orthorhombic Mg₃O₄Zn [Cmmm], at 6 GPa by DD-r²SCANH => computed E_g^dir 7.211 eV
tetragonal BaN₂Si [I4̄2d], +0.8% biaxial strain in the (110) plane by GW (G0W0@r²SCAN) => computed E_g^dir 3.654 eV; vs expt.: unstrained BaN2Si (Cmce): optical gap 4.1 eV (roughly, at an unstated temperature)
tetragonal Ga₂In₃P₅ [I4̄m2] by optB88-vdW => computed E_g^dir 0.709 eV
monoclinic AuO₃V [Cm] by hybrid DFT (HSE06) => computed E_g^dir 2.532 eV
AlIn2AuO6 [P-1] by r²SCAN0+SOC => computed E_g^dir 4.747 eV
monoclinic Cd₅MgS₄Se₂ [Cm] by AM05 => computed E_g^dir 1.339 eV
trigonal F₂O₆P₂Ti [P3̄m1], -0.75% biaxial strain in the (0001) plane by DFT (r2SCAN) => computed E_g^dir 2.911 eV
rocksalt BaO [Fm3̄m], at 0.5 GPa by DFT (PBEsol) => computed E_g^dir 1.807 eV; vs expt.: BaO (NaCl type, Fm-3m) at ambient pressure: smallest direct gap 3.98 eV (single crystal, 2 K, direct gap at X point)
rhombohedral Ba₃S₄Sb₂Te₂ [R3̄m] by DFT (r2SCAN) => computed E_g^dir 0.695 eV
bct Si [I4/mmm] by WC => computed E_g^dir 0.308 eV; vs expt.: Si (phase not stated): smallest direct gap 3.4 eV (4 K)
tetragonal Ba₂BrInO₃ [P4/nmm], -1% biaxial strain in the (001) plane by SOGGA11-X => computed E_g^dir 5.822 eV
monoclinic CO₂ [C2/c] by rVV10 => computed E_g^dir 6.129 eV